{"formula": "orthorhombic lanthanum disulfide", "xc": "DD-r²SCANH", "theoretical widest gap near the Fermi level [eV]": 1.576, "theoretical gap between filled and empty levels [eV]": 1.576}
{"formula": "trigonal Rb2LiAlH6", "sg": "P-3m1", "xc": "mTASK", "theoretical widest gap near the Fermi level [eV]": 7.558, "theoretical gap between filled and empty levels [eV]": 7.558}
{"formula": "monoclinic In2Ga4P5Sb", "sg": "Cm", "case": "neutral vacancy on the indium sublattice (V_In) (next to 4 P), 36-site supercell", "xc": "hybrid DFT (HSE06)", "remark": "doubtful: differences from other cells or methods may come from unequal k-meshes, smearings or other settings", "theoretical widest gap near the Fermi level [eV]": 0.880, "net spin moment of the cell [μB]": 1, "largest spin moment on one atom [μB]": 0.231}
{"formula": "monoclinic In5P3S3", "sg": "Pm", "case": "antimony substituting for phosphorus (Sb_P) (site 2 of 2), sublattice concentration 1/9", "xc": "DD-r²SCANH", "theoretical widest gap near the Fermi level [eV]": 1.790, "theoretical gap between filled and empty levels [eV]": 1.790}
{"formula": "orthorhombic ordered In0.5Ga0.5P0.75As0.25", "sg": "Amm2", "xc": "MN12-SX", "theoretical widest gap near the Fermi level [eV]": 1.109, "theoretical gap between filled and empty levels [eV]": 1.109}
{"formula": "InAl3P2As2", "sg": "Pm", "xc": "B3PW91", "theoretical widest gap near the Fermi level [eV]": 2.220, "theoretical gap between filled and empty levels [eV]": 2.220}
{"formula": "monoclinic ordered Sr0.75Ca0.25SnO3", "sg": "Pm", "xc": "DFT (PBEsol)", "theoretical widest gap near the Fermi level [eV]": 2.136, "theoretical gap between filled and empty levels [eV]": 2.136}
{"formula": "post-perovskite magnesium metagermanate", "case": "cobalt substituting for germanium (Co_Ge), sublattice concentration 1/6", "experimental value": "undoped MgGeO3 (Pbca): optical gap 5.68 eV (polycrystal, 295 K, diffuse reflectance)", "xc": "LDA+U", "remark": "doubtful", "theoretical widest gap near the Fermi level [eV]": 0.922}
{"formula": "rhombohedral SrNi2V2O8", "sg": "R-3", "case": "neutral vanadium on the strontium site, 52-site supercell", "xc": "DFT (PBEsol)", "theoretical widest gap near the Fermi level [eV]": 0.321, "theoretical gap between filled and empty levels [eV]": 0.087}
{"formula": "SrSnP2O8", "sg": "C2/m", "case": "Si substituting for P, 1 in 6", "experimental value": "undoped SrSnP2O8 (phase not stated): optical gap 3.76 eV (UV absorption edge, UV-Vis absorption)", "xc": "DFT (r2SCAN)", "theoretical widest gap near the Fermi level [eV]": 3.968, "theoretical gap between filled and empty levels [eV]": 0.715}
{"formula": "orthorhombic ordered In0.5Ga0.5P0.5Sb0.5", "sg": "Pmm2", "xc": "hybrid DFT (HSE06)", "theoretical widest gap near the Fermi level [eV]": 0.545, "theoretical gap between filled and empty levels [eV]": 0.545}
{"formula": "ordered spinel LiAl5O8", "case": "neutral aluminum on the lithium site (Al_Li), 56-site supercell", "xc": "DFT (r2SCAN)", "theoretical widest gap near the Fermi level [eV]": 6.042, "theoretical gap between filled and empty levels [eV]": 0.000}